Zr2CN (space group P4/mmm)
functional: DFT (PBEsol)
volumetric mass density: 7.050 g/cm^3
average nearest-neighbor distance ⟨d_NN⟩: 2.307 Å

CuAuLi4Sb2 (space group R3m), +2% equibiaxial strain in (0001)
functional: PET-OMat-S (machine-learned potential)
frequency of the lowest Γ-point optical mode (negative values denote imaginary frequencies): 33.14 cm^-1

Co2CuAl2 (space group I4/mmm)
functional: DFT (PBE)
unit cell dimension a: 2.856 Å
volumetric mass density: 6.371 g/cm^3
average nearest-neighbor distance ⟨d_NN⟩: 2.491 Å

ScInCu2O4 (space group P-3m1)
functional: rev-vdW-DF2+U
volume per atom: 13.4 A^3/atom

B2NP (space group P3m1)
functional: DFT (LDA)
volume per atom: 8.5 A^3/atom

Sr2ScNbO6 (space group P4/mmm)
functional: hybrid DFT (HSE06)
calculated lowest direct band-gap energy E_dir: 2.233 eV

zinc-blende zirconium(IV) carbide
functional: DFT (r2SCAN)
arithmetic mean of the Voigt and Reuss shear moduli: 41.17 GPa
E_VRH: 113.3 GPa
total energy with respect to the NaCl-type structure: 606.7 meV/atom
measured: ZrC (Fm-3m): shear modulus 170 GPa (single crystal); ZrC (cubic, Fm-3m): Young's modulus 410 GPa

MnPdSi (space group P-62m)
functional: r2SCAN+rVV10
density of states within about 0.2 eV of the Fermi energy: 0.517 states/eV per atom
spin polarization near the Fermi level: -58.81 %
largest on-site spin moment: 3.030 Bohr magnetons

NaSb (space group P21/c)
functional: DFT (PBEsol)
arithmetic mean of the Voigt and Reuss shear moduli: 8.35 GPa
E_VRH: 22.23 GPa
polycrystalline Poisson's ratio ν (Hill average): 0.331
polycrystalline longitudinal elastic wave velocity v_l: 2.827 km/s
transverse sound velocity v_t of the polycrystalline aggregate: 1.423 km/s

W3MoS2Se6 (space group Pm), +4.5% uniaxial strain along [010]
functional: GFN1-xTB (tight binding)
volume per atom: 19.1 A^3/atom

ordered GeS0.2Se0.8 (space group R-3m)
functional: PET-OMat-S (machine-learned potential)
elastic constant C44: 50.19 GPa

AlGaIn2O6 (space group Cm)
functional: DFT (LDA)
calculated bandgap: 1.86 eV

Sn2CaSrO6 (space group P4/mmm)
functional: DFT (LDA)
m_e*: 0.23 mₑ

BaBF4I (space group F-43m)
functional: hybrid DFT (HSE06)
calculated bandgap: 6.11 eV

SnTiSr2O6 (space group P4/mmm), under 9 GPa
functional: DFT (PBEsol)
volume per atom: 12.0 A^3/atom

ordered Cs0.5Na0.5Cl (space group R-3m)
functional: PBEsol+SOC
calculated lowest direct band-gap energy E_dir: 4.422 eV

ordered AlP0.25As0.75 (space group Amm2)
functional: GFN1-xTB (tight binding)
B_0: 68 GPa

niobium(IV) sulfide, 2D form, +1% equibiaxial in-plane strain
functional: DFT (PBE)
frequency of the lowest Γ-point optical mode (negative values denote imaginary frequencies): 200.5 cm^-1

PtCo2Al6 (space group P4/mmm), at 4 GPa
functional: DFT (PBE)
density of states within about 0.2 eV of the Fermi energy: 0.499 states/eV per atom

Bi4NO4I (space group C2/m)
functional: DFT (PBEsol)
direction-averaged hole mass m_h (harmonic mean): 1.010 mₑ

Cd2Ge2S3Te (space group Pmmm)
functional: DFT (r2SCAN)
volumetric mass density: 5.592 g/cm^3
average nearest-neighbor distance ⟨d_NN⟩: 2.746 Å
unit cell dimension a: 3.948 Å
lattice parameter b: 5.645 Å
unit-cell edge length c: 7.912 Å
average distance from the Ge site to its 6 nearest neighbors: 2.804 Å

AlGe2TaO6 (space group P4/mmm)
functional: LAK
remark: doubtful: it includes the strain energy of another functional's geometry
heat of formation: -2.15 eV/atom

Bi5SbSe4Te5 (space group Cm), +1.2% biaxial strain in the (001) plane
functional: HSE06@PBE
calculated bandgap: 0.26 eV

HfFe6Ge6-type Sn6Mn6Lu, +2% equibiaxial strain in (0001)
functional: DFT (r2SCAN)
density of states within about 0.4 eV of the Fermi energy: 0.674 states/eV per atom
spin polarization near the Fermi level: -45.19 %
largest on-site spin moment: 3.403 Bohr magnetons
measured: unstrained Sn6Mn6Lu (P6/mmm): ordered moment 2.14 μB (for Mn, 2 K, neutron diffraction)